Q: What does r²SCAN give for monoclinic Ca2PtTiO6 (P21/c, #14)?
A: The compression modulus is 189 GPa.

Q: What does r²SCAN give for monoclinic K2CrO3 (C2/c, #15)?
A: The modulus of rigidity (G) is 28 GPa and the E is 73 GPa.

Q: What does HSE give for monoclinic NaGaGe2O6 (C2/c, #15)?
A: The calculated energy band gap is 4.83 eV.

Q: What does RPA, on RPBE's structures give for the (0001) hexagonal Hf2BiN surface (P63/mmc, #194) (sites: 2)?
A: The ΔE_ads of CO at the RPA level is -2.20 eV.

Task: estimate the HSE result for trigonal magnesium antimonide.
Answer: volume per atom 26.1 Å^3/atom
Experimentally, Mg3Sb2 (P-3m1) has a volume of 26.18 Å³/atom (diffraction).

Q: What does r²SCAN give for hexagonal NdMgHg (P-62m, #189)?
A: The formation energy of the most stable exchange antisite pair is 0.87 eV.

Q: What does r2SCAN+U give for triclinic Na3MoO4 (P-1, #2)?
A: The ρ is 3.95 g/cm³.

Q: What does r2SCAN+rVV10 give for monoclinic SnGe2As3 (C2/m, #12)?
A: The magnetic moment is 0.00 μB per atom.